* InAu<sub>2</sub>Sn (space group F-43m, No. 216): DFT-PBE V/N 22 Å³/atom
* Pd (palladium) (space group Fm-3m, No. 225): DFT-PBE V/N 15 Å³/atom [experimental value: volume = 14.75 Å³/atom (diffraction)]
* Sc<sub>2</sub>TaNbN<sub>4</sub> (space group P3m1, No. 156): PET-OMat-S (machine-learned potential) V/N 11 Å³/atom
* ZrNiGe<sub>2</sub>Si<sub>2</sub> (space group F222, No. 22): DFT-PBE V/N 16 Å³/atom
* Nd<sub>2</sub>Hf<sub>2</sub>O<sub>7</sub> (neodymium hafnium oxide) (space group Fd-3m, No. 227): PET-OMat-S+D3(BJ) (machine-learned potential) V/N 14 Å³/atom
* ordered CoSi<sub>0.5</sub>Ge<sub>0.5</sub> (space group Pmc2<sub>1</sub>, No. 26), +1.6% uniaxial strain along [100]: PET-OMat-S (machine-learned potential) V/N 13 Å³/atom
* rutile vanadium(IV) oxide, +1.5% biaxial strain in the (110) plane: DFT-PBEsol V/N 10 Å³/atom [experimental value: unstrained VO2 (P42/mnm): volume = 9.77 Å³/atom (diffraction)]
* cubic CsGeCl3 (space group Pm-3m): DFT-PBE V/N 30 Å³/atom
* Pb<sub>2</sub>Ge<sub>2</sub>Se<sub>3</sub>Te<sub>3</sub> (space group Cm, No. 8), +1.5% uniaxial strain along [010]: DFT (LDA) V/N 26 Å³/atom
* NiSi<sub>2</sub> (nickel disilicide) (space group I4/mmm, No. 139): DFT-PBE V/N 13 Å³/atom [experimental value: NiSi2 (Fm-3m): volume = 13.17 Å³/atom (diffraction)]
* PdSn<sub>4</sub> (space group Ccce, No. 68): PET-OMat-S (machine-learned potential) V/N 25 Å³/atom [experimental value: volume = 23.55 Å³/atom (diffraction)]
* HfSi<sub>5</sub>C<sub>4</sub>Ge<sub>2</sub> (space group Pmm2, No. 25): DFT-PBE V/N 15 Å³/atom
* InAlAsSb (space group P3m1, No. 156), -0.5% uniaxial strain along [11-20]: DFT-PBEsol V/N 28 Å³/atom
* MgSiPAs (space group R3m, No. 160), -1.5% biaxial strain in the (0001) plane: LAK V/N 22 Å³/atom
* Y<sub>2</sub>InN<sub>3</sub> (space group I4/mmm, No. 139): DFT (LDA) V/N 13 Å³/atom
* MgCdGe<sub>2</sub>P<sub>4</sub> (space group I-4, No. 82), -1.2% biaxial strain in the (001) plane: DFT-PBEsol V/N 22 Å³/atom